LDA gives Cd6S2Se3Te in Cm (remark: without LO-TO splitting) a highest Γ-point phonon frequency of 271 cm⁻¹. MACE-MPA-0+D3(BJ) (machine-learned potential) gives YNbSe<sub>4</sub> in I4<sub>1</sub>/a (remark: without LO-TO splitting) a highest Γ-point phonon frequency of 217 cm⁻¹. PET-OMAD-S (machine-learned potential) predicts that LiCd<sub>2</sub>ScTe<sub>4</sub> in I-42m (remark: without LO-TO splitting) has a highest Γ-point phonon frequency of 304 cm⁻¹. PBEsol predicts that Cu2CdIn2Se5 in Cm (remark: without LO-TO splitting) has a highest Γ-point phonon frequency of 222 cm⁻¹. PBEsol predicts that W<sub>6</sub>Os<sub>7</sub> in R-3m (remark: without LO-TO splitting) has a highest Γ-point phonon frequency of 272 cm⁻¹. EAM (force field) predicts that Ta<sub>2</sub>W<sub>5</sub> in R-3m (remark: without LO-TO splitting) has a highest Γ-point phonon frequency of 193 cm⁻¹. PET-MAD-S 1.6+D3(BJ) (machine-learned potential) gives ordered BeCdSe<sub>1.5</sub>Te<sub>0.5</sub> in C2 (remark: without LO-TO splitting) a highest Γ-point phonon frequency of 500 cm⁻¹. PBEsol predicts that Ti2WAl in P4/mmm (remark: without LO-TO splitting) has a highest Γ-point phonon frequency of 316 cm⁻¹. MACE-MPA-0 (machine-learned potential) gives Pb<sub>2</sub>Hg<sub>5</sub>SeTe<sub>6</sub> in R3m (remark: without LO-TO splitting) a highest Γ-point phonon frequency of 131 cm⁻¹. MACE-MPA-0 (machine-learned potential) predicts that NaLaTi<sub>2</sub>O<sub>6</sub> in P4/mmm (remark: without LO-TO splitting) has a highest Γ-point phonon frequency of 781 cm⁻¹. PET-OMat-S (machine-learned potential) gives Mn<sub>3</sub>Fe<sub>3</sub>PtNi in P4mm (remark: without LO-TO splitting) a highest Γ-point phonon frequency of 267 cm⁻¹. AM05+U predicts that LiCdBN<sub>2</sub> in I-4m2 (remark: without LO-TO splitting) has a highest Γ-point phonon frequency of 1682 cm⁻¹. MACE-MPA-0 (machine-learned potential) gives Hg<sub>2</sub>Li<sub>2</sub>SrP<sub>2</sub> in R-3m (remark: without LO-TO splitting) a highest Γ-point phonon frequency of 330 cm⁻¹. MACE-MPA-0 (machine-learned potential) predicts that CdHfSi<sub>2</sub>O<sub>7</sub> in C2 (remark: without LO-TO splitting) has a highest Γ-point phonon frequency of 1002 cm⁻¹. SevenNet-0 (machine-learned potential) predicts that Na<sub>2</sub>PdF<sub>3</sub>Cl in Amm2 (remark: without LO-TO splitting) has a highest Γ-point phonon frequency of 471 cm⁻¹. PET-OMat-S (machine-learned potential) predicts that Cr<sub>5</sub>Mn in Cmmm (remark: without LO-TO splitting) has a highest Γ-point phonon frequency of 314 cm⁻¹. MACE-MPA-0 (machine-learned potential) gives NaLaSn<sub>2</sub>O<sub>6</sub> in P4/mmm (remark: without LO-TO splitting) a highest Γ-point phonon frequency of 732 cm⁻¹. PET-OMat-S+D3(BJ) (machine-learned potential) predicts that ordered Ca<sub>2</sub>PCl<sub>0.5</sub>I<sub>0.5</sub> in R-3m (remark: without LO-TO splitting) has a highest Γ-point phonon frequency of 318 cm⁻¹. PET-OMAD-S (machine-learned potential) predicts that a nanosheet of ScSbSe<sub>3</sub> (remark: without LO-TO splitting) has a highest Γ-point phonon frequency of 272 cm⁻¹. PET-MAD-S 1.6 (machine-learned potential) predicts that Sc<sub>2</sub>AsSe in Pmmn (remark: without LO-TO splitting) has a highest Γ-point phonon frequency of 253 cm⁻¹. PET-OMat-S (machine-learned potential) gives RbTiBr3 in P63/mmc (remark: without LO-TO splitting) a highest Γ-point phonon frequency of 233 cm⁻¹. PET-OMAD-S (machine-learned potential) predicts that Sr2Ca2Bi2Se in I4/mmm (remark: without LO-TO splitting) has a highest Γ-point phonon frequency of 343 cm⁻¹. PET-OMat-S (machine-learned potential) gives K2GaH5 in P4/mmm (remark: without LO-TO splitting) a highest Γ-point phonon frequency of 1397 cm⁻¹. PBEsol gives Zn<sub>2</sub>ScPN<sub>4</sub> in I-4 (remark: without LO-TO splitting) a highest Γ-point phonon frequency of 862 cm⁻¹. PBEsol predicts that BaAu<sub>2</sub>SiSe<sub>4</sub> in I222 (remark: without LO-TO splitting) has a highest Γ-point phonon frequency of 403 cm⁻¹. rev-vdW-DF2 gives GeSeTe in P1 (remark: without LO-TO splitting) a highest Γ-point phonon frequency of 261 cm⁻¹. LDA gives CsHBr<sub>2</sub> in I4/mcm (remark: without LO-TO splitting) a highest Γ-point phonon frequency of 1085 cm⁻¹. PET-OMat-S (machine-learned potential) predicts that TaV<sub>2</sub>Ni<sub>6</sub>Hg<sub>3</sub> in Cmmm (remark: without LO-TO splitting) has a highest Γ-point phonon frequency of 277 cm⁻¹. MACE-MPA-0 (machine-learned potential) predicts that Zr<sub>6</sub>MnNi in I4/mmm (remark: without LO-TO splitting) has a highest Γ-point phonon frequency of 154 cm⁻¹. LDA predicts that FePd<sub>7</sub> in Fm-3m (remark: without LO-TO splitting) has a highest Γ-point phonon frequency of 258 cm⁻¹. HSE06+D3(BJ) predicts that C<sub>9</sub>H<sub>5</sub>F<sub>3</sub>MoO<sub>3</sub> in P1 (at 8 GPa) (remark: without LO-TO splitting) has a highest Γ-point phonon frequency of 3385 cm⁻¹. When C9H5F3MoO3 (P1) at ambient pressure is measured, the highest zone-centre phonon is 3126 cm⁻¹ (ATR infrared spectroscopy). MACE-MPA-0 (machine-learned potential) gives Ca5Li2 in C2/c (remark: doubtful; without LO-TO splitting) a highest Γ-point phonon frequency of 239 cm⁻¹.